We ran r2SCAN+rVV10 on CuNbO3 (C2/m) and found that its V/N is 13.3 Å3/atom. When it is measured, the volume is 13.54 Å³/atom (diffraction).
When Mn2Ni5Ge (P4/mmm, no. 123) is calculated with r2SCAN, the heat of formation is -0.25 eV/atom.